Calculated properties

AcCdAsSe in Pmmn, (010) surface by r²SCAN+rVV10 → surface energy 0.76 J/m²
monoclinic titanium niobium carbide Ti2Nb2C3 in C2/m by r2SCAN → volume 12.1 Å³ per atom
orthorhombic CaSrNCl in Imma by r²SCAN+rVV10 → density 3.56 g/cm³, energy above competing phases 76 meV/atom, cohesive energy 4.31 eV/atom
monoclinic VNb10CrAsTe15(2 0 -1) surface in Pm by r2SCAN → adsorption energy of N by r2SCAN 1.00 eV
rhombohedral bismuth telluride Bi2Te3 in R-3m by G₀W₀@r²SCAN (with r²SCAN's spin-orbit coupling added) → calculated least direct gap by G0W0 with spin-orbit coupling 0.50 eV, calculated excess of the least direct gap over the band gap by G0W0 with spin-orbit coupling 0.18 eV
tetragonal ZnB2O4 in I-42d by HSE06 → calculated least direct gap 5.65 eV
rhombohedral Ca2Ba6As2Te5 in R-3m by r²SCAN+rVV10 → magnetic moment 0.00 μB per atom
Na2Cd3GeO6 in C2/m by r2SCAN → volume 11.9 Å³ per atom
monoclinic bismuth copper molybdenum oxide Bi5CuMo4O20 in C2/c by HSE06 → calculated band gap 3.10 eV
Mg3SnMo6O16 in R-3m by r2SCAN → magnetic moment 0.00 μB per atom
tetragonal calcium tin telluride CaSn2Te3 in P4/mmm by r2SCAN → density 5.61 g/cm³, energy above competing phases 9 meV/atom, cohesive energy 3.37 eV/atom
hexagonal intermetallic YZrRe4(10-12) surface in P63mc by r2SCAN → surface energy 2.69 J/m²
orthorhombic TlO2H in Pnma by HSE06 → calculated least direct gap 1.45 eV
monoclinic Bi25RhMg24Li2Na26 in P2 by r2SCAN → volume 28.5 Å³ per atom
tetragonal zirconium silicide Zr2Si in I4/mcm by r2SCAN → volume 19.4 Å³ per atom; vs experiment: volume = 19.29 Å³/atom (diffraction)
Hf8W8C16H in P-6m2, no spin by r2SCAN → volume 10.9 Å³ per atom
monoclinic bismuth aluminum sulfide BiAlS2 in P2/c by HSE06 with spin-orbit coupling → narrowing of HSE06's band gap by spin-orbit coupling 0.00 eV
cubic barium copper silicide BaCuSi in P213 by r2SCAN → magnetic moment 0.00 μB per atom
monoclinic Hf8HgZn2C6Bi in P21/m by r2SCAN → elongation of the equilibrium shape 1.19, flatness of the equilibrium shape 3.74, share of the equilibrium shape on its main form of face 67 %, mean surface energy of the equilibrium shape 0.94 J/m², formation energy of a 5 nm particle -0.648 eV per atom, sphericity of the equilibrium shape 0.65
Si by r2SCAN → elongation of the equilibrium shape 1, flatness of the equilibrium shape 1, share of the equilibrium shape on its main form of face 51 %, mean surface energy of the equilibrium shape 1.59 J/m², formation energy of a 5 nm particle 0.247 eV per atom, sphericity of the equilibrium shape 0.97; vs experiment: surface energy = 1.24 J/m² (single crystal, solid-vapour)
Hf2NS in P63/mmc by r2SCAN → magnetic moment 0.00 μB per atom
monoclinic GaCuSiTe2Se2(1 0 0) surface in C2, slab: large by the study of adsorption in HSE06 (starting from r²SCAN+rVV10's structures) → adsorption energy of CO by HSE06 -0.56 eV
tetragonal magnesium aluminum oxide MgAl2O4 in I41/amd by HSE06 → calculated band gap 6.63 eV
β-Ca2SiO4 by evGW0 from r²SCAN → least direct gap by evGW0 8.23 eV
NiSiO3 in P21/c by r2SCAN → mean surface energy of the equilibrium shape 1.29 J/m², share of the equilibrium shape on its main form of face 41 %, flatness of the equilibrium shape 1.16, elongation of the equilibrium shape 1.28, sphericity of the equilibrium shape 0.91, formation energy of a 5 nm particle -2.153 eV per atom
tetragonal ruthenium zinc silicide Ru3Zn2Si2 in I4/mmm by r2SCAN → magnetic moment 0.00 μB per atom
triclinic BeIn7V7O32S in P1 by r²SCANh → density 4.55 g/cm³, energy above competing phases 37 meV/atom
Lu15RuW8O48 in P2 by r2SCAN → bulk modulus 178 GPa
Hf2Si3 in Pmma by r2SCAN → formation energy -0.47 eV per atom
Ta10NbPd in Cmmm by r2SCAN → shear modulus 73 GPa, Young's modulus 195 GPa
monoclinic hafnium tantalum carbide Hf2Ta4C5 in C2 by r2SCAN → bulk modulus 255 GPa
orthorhombic AlIn5Ba6K6P12 in P21212 by r²SCAN+rVV10 → magnetic moment 0.00 μB per atom